formula  space group  system  expt.  functional  remark  result
LaPdZnGe$_{2}$  I-4m2, #119  -  -  LDA+SOC  -  DOS within ~0.2 eV of E$_{F}$ 0.262 states/eV per atom
La$_{2}$CuZnAl$_{6}$  P4mm, #99  -  -  r²SCAN  doubtful: two programs disagree under PBEsol  mean distance between the zinc site and the 5 closest atoms 2.548 Å
EuMg2Au  Cmcm  -  -  PET-OMat-S (machine-learned potential)  -  mean atomic volume 25 Å³ per atom
NaLiCdO2  P3m1  -3% biaxial strain in the (11-20) plane  -  HSE  -  computed minimum vertical band gap 2.517 eV
ordered MgTe$_{0.25}$Se$_{0.75}$  Pm-3m, #221  -  -  r²SCAN  -  min. optical phonon freq. at Γ (imag. as negative) 63.50 cm-1
Ir$_{4}$SbAs$_{3}$Te$_{4}$  Cm, #8  -  -  HSE  -  mean atomic volume 21 Å³ per atom
Ti$_{3}$Se$_{2}$S$_{4}$  C2/m, #12  -  -  r2SCAN+D3(BJ)  -  E$_{form}$ -1.5 eV per atom
GeS  R-3m, #166  -  GeS (Pnma): band gap = 1.77 eV (298 K)  LDA  -  computed band gap 0.0 eV
HfNbPtS6  P3m1  -  -  GGA-PBEsol  doubtful: it includes the strain energy of another functional's geometry  E$_{form}$ -1.1 eV per atom
MgBeGe$_{2}$P$_{4}$  I-4, #82  -3.6% biaxial strain in the (001) plane, other dimensions held  -  LDA  -  strain energy 30.42 meV atom⁻¹; average in-plane normal stress (+ tensile, − compressive) -7.597 GPa
stannite-type Cu$_{2}$ZnSiTe$_{4}$  -  +1.2% biaxial strain in the (100) plane  -  PET-OMat-S+D3(BJ) (machine-learned potential)  -  min. optical phonon freq. at Γ (imag. as negative) 48.00 cm-1
NbSn$_{2}$  I4/mmm, #139  -  NbSn2 (Fddd): volume = 22.19 Å³/atom (diffraction)  PET-OMAD-S (machine-learned potential)  -  mean atomic volume 20 Å³ per atom